Calculated properties

1. Al3PAs2 (Imm2, orthorhombic), neutral Al-on-As antisite defect (Al_As), cell size N_atoms = 30: GGA-PBEsol (remark: doubtful: the moment doesn't fit the electron count, so bands are partly filled on this k-mesh) calculated widest DOS gap near the Fermi level E_F 0.406 eV, calculated energy of the lowest unoccupied state relative to the highest occupied state 0.000 eV
2. indium gallium phosphide (In3GaP4) (R3m, rhombohedral): GGA-PBE calculated widest DOS gap near the Fermi level E_F 0.385 eV, calculated energy of the lowest unoccupied state relative to the highest occupied state 0.385 eV [lab value: In0.75Ga0.25P (P63mc): band gap 1.6 eV (nanostructure, 10 K, photoluminescence assigned to band-to-band emission)]
3. scandium indium nitride (Sc3InN4) (I4/mmm, tetragonal): vdW-DF-cx calculated widest DOS gap near the Fermi level E_F 0.540 eV, calculated energy of the lowest unoccupied state relative to the highest occupied state 0.540 eV
4. caesium hexafluoromanganate(IV) (Fm-3m, cubic), neutral Cs monovacancy (V_Cs), cell size N_atoms = 36: r²SCAN calculated widest DOS gap near the Fermi level E_F 3.577 eV, calculated energy of the lowest unoccupied state relative to the highest occupied state 0.000 eV
5. GeSi3O8 (C2/m), N substituting for O (site 2 of 3), 4.17% N: HSE06@PBE (remark: doubtful) calculated widest DOS gap near the Fermi level E_F 3.141 eV
6. cubic gallium monoarsenide: PBE+D3(BJ) calculated widest DOS gap near the Fermi level E_F 0.520 eV, calculated energy of the lowest unoccupied state relative to the highest occupied state 0.520 eV [lab value: band gap 1.43 eV (zincblende)]
7. Ga2InP2As (Cm, monoclinic), neutral Ga-on-In antisite defect (Ga_In), cell size N_atoms = 30: r²SCAN calculated widest DOS gap near the Fermi level E_F 1.231 eV, calculated energy of the lowest unoccupied state relative to the highest occupied state 1.231 eV
8. zinc silicon nitride (P3m1, trigonal), -0.75% biaxial strain in the (0001) plane, indexed on the ordered cell: GGA-PBE calculated widest DOS gap near the Fermi level E_F 0.831 eV, calculated energy of the lowest unoccupied state relative to the highest occupied state 0.831 eV
9. cesium yttrium silver chloride (Cs2YAgCl6) (Fm-3m, cubic), Zn at the Ag position (Zn_Ag), site fraction 1/4: GGA-PBEsol calculated widest DOS gap near the Fermi level E_F 2.193 eV, calculated energy of the lowest unoccupied state relative to the highest occupied state 0.000 eV
10. tantalum niobium oxide (TaNbO5) (Pmc2_1, orthorhombic), neutral O self-interstitial (O_i), cell size N_atoms = 28: r2SCAN0 calculated widest DOS gap near the Fermi level E_F 4.499 eV, calculated energy of the lowest unoccupied state relative to the highest occupied state 4.499 eV
11. aluminum gallium phosphide (AlGa3P4) (P-43m, cubic), Hg at the Ga position (Hg_Ga), Hg doping level: 16.7%: r²SCAN calculated widest DOS gap near the Fermi level E_F 1.365 eV, calculated energy of the lowest unoccupied state relative to the highest occupied state 0.000 eV
12. Ti4Co4SbAs3 (P-43m, cubic), Ta at the Ti position (Ta_Ti) (site 1 of 2), site fraction 1/8: r²SCAN calculated widest DOS gap near the Fermi level E_F 1.335 eV, calculated energy of the lowest unoccupied state relative to the highest occupied state 0.000 eV
13. In2SeS (R3m, rhombohedral): HSE06@PBE calculated widest DOS gap near the Fermi level E_F 1.116 eV, calculated energy of the lowest unoccupied state relative to the highest occupied state 1.116 eV
14. rock-salt strontium monosulfide, N at the S position (N_S), site fraction 1/27: r²SCAN calculated widest DOS gap near the Fermi level E_F 2.212 eV, calculated energy of the lowest unoccupied state relative to the highest occupied state 0.000 eV [lab value: undoped SrS (Fm-3m): band gap 4.1 eV (298 K)]
15. orthorhombic mercury monoxide, P at the O position (P_O), site fraction 1/16: r2SCAN+D3(BJ) calculated widest DOS gap near the Fermi level E_F 0.615 eV, calculated energy of the lowest unoccupied state relative to the highest occupied state 0.615 eV [lab value: undoped HgO (montroydite, Pnma): band gap 1.9 eV]
16. zinc tin bromide (ZnSnBr6), Al at the Sn position (Al_Sn) in a sheet, site fraction 1/4: HSEsol calculated widest DOS gap near the Fermi level E_F 2.569 eV, calculated energy of the lowest unoccupied state relative to the highest occupied state 0.350 eV, net spin magnetic moment per cell 1 Bohr magnetons, maximum spin magnetic moment on a single atom 0.108 Bohr magnetons